{"compound": "alpha-V2O5", "space_group": "Pmmn", "system": "-3.6% biaxial strain in the (001) plane", "method": "B3LYP", "computed smallest direct gap [eV]": 4.074, "experiment": "unstrained V2O5 (Pmmn): smallest direct gap 2.3 eV (powder, diffuse reflectance)"}
{"compound": "Ga3AlAs3P", "space_group": "Amm2", "method": "r2SCAN", "computed smallest direct gap [eV]": 1.383}